Calculated properties

| crystal | symmetry | system | theory | remark | result | experimental value |
|---|---|---|---|---|---|---|
| Mg2ZnO3 | C2/m | - | PBEsol | without LO-TO splitting | maximum zone-center phonon frequency (no LO-TO splitting) 588 cm⁻¹ | - |
| Fe2O3 | R-3c | - | PBE | - | net spin moment 0.40 μB per atom | Fe2O3 (γ, Fd-3m): saturation moment per atom 0.49 μB (approximate) |
| rocksalt YSb | - | under an applied pressure of 6 GPa | LAK | - | average DOS within approximately ±0.2 eV of the Fermi level 0.119 states/eV per atom | - |
| Al2SeS | P-6m2 | at the lattice parameters of Ga2SeS | PBE0@PBE | - | theoretical Eg 2.44 eV | - |
| L12 In3Y | - | - | LDA | - | mean atomic volume 23.0 Å^3/atom | volume 24.33 Å³/atom (diffraction) |
| antiperovskite PbLa3C | - | - | PBE | - | mean atomic volume 28.8 Å^3/atom | - |
| Sn3PbO4 | Cm | - | GLLB-SC | - | theoretical Eg 2.55 eV | - |
| Be5HgTe6 | Cm | - | PET-MAD-S 1.6 (machine-learned potential) | without LO-TO splitting | maximum zone-center phonon frequency (no LO-TO splitting) 467 cm⁻¹ | - |